With SevenNet-0 (machine-learned potential), we obtain for HfTiO4 (hafnium titanium oxide) (Cmmm) an incompressibility of 207 GPa. Measurements on HfTiO4 (columbite-type (alpha-PbO2), disordered cations, Pbcn) find a bulk modulus of 147 GPa (ceramic, 300 K, high-pressure x-ray diffraction).
With PBEsol, we obtain for FrKNaBi intermetallic (P-3m1) an incompressibility of 10 GPa.
Calculations on La2Ir3RhGe4 (lanthanum iridium rhodium germanide) (P-4m2) with PET-OMat-S (machine-learned potential) yield an incompressibility of 140 GPa.
With MACE-MPA-0 (machine-learned potential), we obtain for NiPd2Fe (P4/mmm) an incompressibility of 172 GPa.